Q: What does optB88-vdW give for Mo1 S3 Se3 W2 (Cm, No. 8) ((001) in-plane biaxial strain of -1.6%)?
A: The volume is 19.5 Å³/atom.

Q: What does PBEsol give for cubic germanium telluride (Fm-3m, No. 225)?
A: The lattice constant a is 5.906 Å, the density is 6.455 g/cm³ and the mean distance to the nearest neighbour is 2.953 Å.
As measured, GeTe (Fm-3m) has a = 6.012 Å (β, cubic) and a density of 6.14 g/cm³ (halite).

Task: estimate the PBEsol result for Ca3NAs (Pnma).
Answer: lattice constant a 6.655 Å, lattice constant b 9.451 Å, lattice constant c 6.657 Å, density 3.318 g/cm³ and mean distance to the nearest neighbour 2.511 Å
When it is measured, a = 6.711, b = 9.52, c = 6.716 Å (diffraction, on the paper's own axes).

Task: estimate the r2SCAN result for ordered CoNiGe0.5Si1.5 (Pm, No. 6) ((001) in-plane biaxial strain of +1.6%).
Answer: density of states within about 0.2 eV of the Fermi level 0.344 states/eV per atom

Task: estimate the LDA result for Si4 Ti1 V1 (F222, No. 22) ((100) in-plane biaxial strain of -1%).
Answer: density of states within about 0.2 eV of the Fermi level 0.312 states/eV per atom

Task: estimate the MACE-MPA-0 (machine-learned potential) result for O6 Pb1 Sr1 Ti2 (Cmcm, No. 63).
Answer: volume 12.4 Å³/atom

Task: estimate the SevenNet-l3i5 (machine-learned potential) result for Ga1 Mg3 O6 Sc1 (R3m, No. 160) (remark: without LO-TO splitting).
Answer: highest zone-center phonon 648 cm-1

Task: estimate the PET-OMat-S (machine-learned potential) result for ordered Mg2Sn0.25Si0.25Ge0.5 (I4/mmm, No. 139).
Answer: formation energy -0.21 eV/atom

Task: estimate the PET-OMAD-S (machine-learned potential) result for ordered GaAs0.4Sb0.6 (R3m, No. 160) (+3% uniaxial strain parallel to [0001]).
Answer: volume 26.6 Å³/atom

Q: What does PBE give for ZnSiN2 (R-3m)?
A: The volume is 8.8 Å³/atom.

Task: estimate the r2SCAN result for Bi1 Sn1 (Cmce, No. 64).
Answer: density of states within about 0.2 eV of the Fermi level 0.503 states/eV per atom

Task: estimate the PBE0@PBE result for Ta2O5 (Cmmm).
Answer: computed smallest direct gap 5.203 eV
In the lab, Ta2O5 (Amm2) shows a band gap of 4.0 eV (powder, diffuse reflectance).

Q: What does PBE give for AgSn2 (Fm-3m)?
A: The bulk modulus is 55 GPa.

Task: estimate the PBE result for Mg6 S1 Se4 Te1 (P3m1, No. 156).
Answer: volume 27.4 Å³/atom

Task: estimate the GW (G0W0@LDA) result for BaTiO3 (Amm2).
Answer: computed band gap 3.94 eV
Experimentally, BaTiO3 (P4mm) has a band gap of 3.2 eV.

Q: What does LDA give for a sheet of ordered NbW0.5Mo0.5S3Se (both in-plane lattice constants changed by -0.75%)?
A: The density of states within about 0.2 eV of the Fermi level is 0.531 states/eV per atom.

Task: estimate the Tersoff (force field) result for 21R-silicon carbide (+0.75% uniaxial strain parallel to [1-100]).
Answer: volume 10.1 Å³/atom
In the lab, unstrained SiC (P3m1) shows a volume of 10.34 Å³/atom (diffraction).

Task: estimate the LDA result for pyrophanite (manganese titanate).
Answer: computed band gap 1.01 eV

Task: estimate the PBEsol result for Ca1 Cu1 Zn4 (Cmmm, No. 65) ((001) in-plane biaxial strain of +0.75%).
Answer: lattice constant a 5.307 Å, lattice constant b 9.043 Å, lattice constant c 4.123 Å, density 6.129 g/cm³, mean distance to the nearest neighbour 2.620 Å and shortest distance from Ca to its first shell of neighbours 3.015 Å

Task: estimate the MACE-MPA-0 (machine-learned potential) result for Co1 O3 Zn1 (R-3, No. 148) (+1% uniaxial strain parallel to [0001]).
Answer: energy relative to the unstrained cell 0.510 meV/atom and uniaxial stress, positive in tension 1.680 GPa

Task: estimate the PBE result for ordered Si0.5Ge0.5 (Pmma, No. 51) ((001) in-plane biaxial strain of +1%).
Answer: lowest optical phonon at the zone centre (negative if imaginary) 97.67 cm⁻¹

Q: What does PET-OMAD-S (machine-learned potential) give for platinum (Fm-3m, No. 225)?
A: The volume is 15.0 Å³/atom.
Experimentally, Pt (Fm-3m) has a volume of 15.08 Å³/atom (diffraction).

Task: estimate the LDA result for Bi1 Cl6 Na1 Rb2 (P4/mmm, No. 123) ((001) in-plane biaxial strain of -1%).
Answer: energy relative to the unstrained cell 1.494 meV/atom and mean in-plane stress, positive in tension -0.803 GPa

Task: estimate the r²SCAN+D3(BJ) result for wurtzite BP (P63mc).
Answer: elastic constant C33 488.5 GPa, elastic constant C44 145.5 GPa, Poisson's ratio (Hill average) 0.119, Vickers hardness (empirical estimate) 26.71 GPa, longitudinal speed of sound in a polycrystal 11.68 km/s and transverse speed of sound in a polycrystal 7.675 km/s
Experimentally, BP (F-43m) has a Poisson's ratio of 0.19. Experimentally, BP (sphalerite (L.T.), F-43m) has a microindentation hardness of 37 GPa.

Q: What does HSE06 give for Zn2InAl3O8 (R-3m)?
A: The computed smallest direct gap is 4.732 eV.

Q: What does PBE give for yavapaiite-type BaSnP2O8 (+2.4% [001] uniaxial strain, lateral dimensions fixed) (remark: doubtful)?
A: The hole mass (harmonic mean over directions) is 2.468 m_e.

Task: estimate the PBEsol result for Bi2 K3 O9 Sb1 (P4/mmm, No. 123) (remark: doubtful).
Answer: density of states within about 0.4 eV of the Fermi level 0.227 states/eV per atom

Task: estimate the PBE result for Cd2 Mg1 S1 Te2 (Imm2, No. 44) ((100) in-plane biaxial strain of +2%).
Answer: lattice constant a 4.416 Å, lattice constant b 4.603 Å, lattice constant c 19.09 Å, density 4.590 g/cm³, mean distance to the nearest neighbour 2.709 Å and shortest distance from Mg to its first shell of neighbours 2.532 Å

Q: What does PBE give for tetragonal strontium magnesium tungstate ((001) in-plane biaxial strain of +2%)?
A: The lattice constant a is 5.733 Å, the lattice constant c is 7.933 Å, the density is 6.107 g/cm³, the mean distance to the nearest neighbour is 2.088 Å, the shortest distance from W to its first shell of neighbours is 1.925 Å and the longest distance from W to its first shell of neighbours is 1.948 Å.
Experimentally, unstrained Sr2MgWO6 (I4/m) has a = 5.585, c = 7.946 Å (powder X-ray diffraction).

Q: What does PBE give for potassium hexachlorostannate (Fm-3m, No. 225) (+2.4% uniaxial strain parallel to [110]) (remark: doubtful)?
A: The hole mass (harmonic mean over directions) is 1.168 m_e.

Q: What does MACE-MPA-0 (machine-learned potential) give for hcp Y (P63/mmc)?
A: The volume is 32.4 Å³/atom.
In experiments on it, the volume is 33.01 Å³/atom (diffraction).

Task: estimate the PBE result for Hf2 I1 P1 Si2 (P4mm, No. 99).
Answer: formation energy -0.61 eV/atom